First-principles data

SiGe (R-3m), (10-10) surface, 4.6 Å film, hydrogen-capped | DFT-PBEsol | surface energy relative to the bulk and H2 molecules: 0.342 J/m²
NbVN2 (niobium vanadium nitride) (No. 187), (11-20) slab, 5.7 Å thick layer | DFT-PBEsol | mean distance to the nearest neighbour: 1.966 Å | distance between the film's outermost nuclei: 4.239 Å | shortest distance between two atoms: 1.877 Å
hydrophilite (calcium dichloride), (010) slab, 16.2 Å thick layer | r2SCAN+D3(BJ) | calculated band gap: 5.87 eV [measured: bulk CaCl2 (Pnnm): band gap = 10.5 eV (single crystal, XPS and quantum yield)]
lead zirconate titanate 50/50 (No. 99), neutral vacancy on the O sublattice (V_O) (next to 1 Ti), 30-atom supercell, referenced to the pure elements | DFT-PBEsol | formation energy: 5.08 eV
CdHgTe2 (R3m), neutral Hg vacancy, 28-atom cell | hybrid DFT (HSE06) (remark: doubtful) | net spin moment of the cell: 2 μB
Ni-Ag-Al compound NiAg2Al5 (No. 25) | DFT-PBEsol | formation energy: -0.11 eV/atom
Ga2In3P4As (No. 160), (11-20) slab, 8.2 Å thick layer | DFT-PBE | mean distance to the nearest neighbour: 2.457 Å | distance between the film's outermost nuclei: 7.200 Å | shortest distance between two atoms: 2.350 Å
Ba3BPO3 (No. 194) | DFT-PBEsol | calculated widest gap near the Fermi level: 1.294 eV | calculated gap between filled and empty levels: 1.294 eV
monoclinic hafnium(IV) oxide (No. 14), (010) slab, 10.3 Å thick layer | DFT (LDA) | ionization potential: 3.86 eV
In2AlGaTe4 (P3m1) | rev-vdW-DF2 | volume: 33.6 Å³/atom
TaGeSi (Fdd2), (010) surface, 6.5 Å film | DFT (LDA) | density of states within about 0.2 eV of the Fermi level: 0.713 states/eV per atom
CsAlO2 (Fd-3m) | DFT (LDA) | lattice constant a: 8.046 Å [measured: a = 8.098 Å (diffraction)]
CoTiGe2Si2 (No. 160), neutral native Ti interstitial (Ti_i), 24-atom supercell | DFT-PBE | largest shift of a host atom: 0.208 Å
Au-Cu-Sn compound Au3CuSn4 (No. 12), (100) slab, 16.1 Å thick layer | PET-OMAD-S (machine-learned potential) | surface energy: 0.96 J/m2
InGaAl2N4 (indium gallium aluminum nitride) (No. 6), Ge-on-Al substitution (Ge_Al) (site 2 of 2), 1 out of 8 | PBEsol+D3 | calculated widest gap near the Fermi level: 1.278 eV | calculated gap between filled and empty levels: 0.000 eV
periclase (magnesium monoxide), (110) slab, 9.0 Å thick layer | HSE06@PBE | electron affinity: 2.41 eV [measured: MgO (Fm-3m): electron affinity = 1.2 eV]
PbSnSe2 (P4/nmm), (100) surface, 6.5 Å film | DFT-PBEsol | surface energy: 0.53 J/m2
CsCl-type LaZn (Pm-3m), (110) surface, 13.3 Å film | DFT (r2SCAN) | density of states within about 0.2 eV of the Fermi level: 0.899 states/eV per atom
Cd2Al5 (I4/mmm), (100) surface, 4.4 Å film | DFT-PBEsol | mean distance to the nearest neighbour: 2.838 Å | distance between the film's outermost nuclei: 3.035 Å | shortest distance between two atoms: 2.754 Å
GaIn3PAs3 (No. 25), neutral As antisite on the Ga site (As_Ga), 32-atom supercell, referenced to the pure elements | LAK (remark: doubtful: it includes the strain energy of another functional's geometry) | formation energy: 2.43 eV
monoclinic zirconium(IV) oxide | HSE06@PBE | calculated band gap: 5.58 eV [measured: band gap = 5.5 eV]
Li2TaNbO6 (lithium tantalum niobium oxide) (No. 146) | DFT-PBEsol | formation energy: -2.71 eV/atom
W3VS8 (Pmm2), neutral W interstitial, 24-atom cell | DFT (LDA) (remark: doubtful: the cells may differ in a second way, such as a distortion that only some of them made, so their differences needn't come from the stated change) | density of states within about 0.4 eV of the Fermi level: 0.196 states/eV per atom
AlInN2 (aluminum indium nitride) (No. 166), (11-20) slab, 4.6 Å thick layer | DFT-PBE | surface energy: 1.86 J/m2